Formula; Space group; System; Theory; Result; expt.
tungsten dinitride; Fd-3m; +3.6% isotropic strain within the (001) plane; HSE; calculated minimum vertical band gap 1.129 eV; -
rhenium diboride; R-3m; -1.6% isotropic strain within the (10-10) plane; PET-OMAD-S (machine-learned potential); atomic volume 8.7 Å³/atom; unstrained ReB2 (P63/mmc): volume = 9.08 Å³/atom (diffraction)